W3PoTe12O48 (P1) by r2SCANh => volume 11.7 Å³ per atom
Sr7Pb2B2N4 (P4/nmm) by r2SCAN+rVV10 => volume 24.2 Å³ per atom
Ni2PtGa3 (Cmmm) by DFT (PBEsol) => volume 15.0 Å³ per atom
Ba3SnO (P63/mmc) by r2SCAN+rVV10 => volume 32.2 Å³ per atom [measured: Ba3SnO (Pm-3m): volume 32.34 Å³/atom (diffraction)]
Si24O48(O2) (I-4m2) by r2SCAN meta-GGA => volume 18.2 Å³ per atom
TlNb3O8 (Cmcm) by r2SCAN meta-GGA => volume 15.6 Å³ per atom
Sr2GaPbN (P21/m) by r2SCAN+rVV10 => volume 25.8 Å³ per atom
Pt2Hf5N4 (R-3m) by r2SCAN meta-GGA => volume 13.4 Å³ per atom
Bi5CuMo4O20 (C2/c) by r2SCAN meta-GGA => volume 15.0 Å³ per atom
Ga27As26N (P1) by r2SCAN meta-GGA => volume 22.2 Å³ per atom
Ti4Si2C3 (P-3m1) by r2SCAN meta-GGA => volume 12.0 Å³ per atom
WF5 (P-1) by r2SCAN+rVV10 => volume 13.2 Å³ per atom
AcSBr (P21/c) by r2SCAN+rVV10 => volume 32.2 Å³ per atom
CsCl-type VFe by r2SCAN meta-GGA => volume 12.6 Å³ per atom [measured: volume 12.32 Å³/atom (diffraction)]
Cd30SnSe16S16 (Cm) by r2SCAN+rVV10 => volume 26.7 Å³ per atom
Ca3La2Te2O12 (P21/c) by r2SCAN meta-GGA => volume 14.0 Å³ per atom
Al2GeO5 (C2/c) by HSEsol => volume 8.8 Å³ per atom
Y4HfN5 (R-3m) by r2SCAN meta-GGA => volume 13.9 Å³ per atom
Cd16PbGe15As32 (P-4) by HSEsol => volume 24.9 Å³ per atom
LT-hafnium molybdate by r2SCAN meta-GGA => volume 17.9 Å³ per atom
Li2(NH3)2Te (C2/m) by vdW-DF3-opt2 => volume 12.0 Å³ per atom
Bi8In3IrTa3SbO28 (P1) by HSE06 hybrid DFT => volume 14.2 Å³ per atom
PtMoO4 (C2/c) by r2SCAN meta-GGA => volume 16.1 Å³ per atom
Bi2SeS2 (Pnma) by r2SCAN+D4 => volume 26.3 Å³ per atom
Tl4Al2SiTe2S5 (P-1) by r2SCAN+rVV10 => volume 26.7 Å³ per atom
NaLiSr4Co16Al12Si4 (P4/mmm) by r2SCAN meta-GGA => volume 15.9 Å³ per atom
K4Ti9Sb6Te6 (R-3m) by r2SCAN+rVV10 => volume 27.0 Å³ per atom
CsLiPt8Cd2In13 (P4/nmm) by r2SCAN+rVV10 => volume 21.8 Å³ per atom
cubic yttrium oxyfluoride (F-43m) by PBE0 => volume 12.9 Å³ per atom [measured: YOF (R-3m): volume 13.10 Å³/atom (diffraction)]
RbKSeO3 (P-3m1) by r2SCAN meta-GGA => volume 19.8 Å³ per atom
NbV3C2 (Imma) by r2SCAN meta-GGA => volume 11.9 Å³ per atom
AlVSi7O18 (P1) by r2SCAN+rVV10 => volume 12.7 Å³ per atom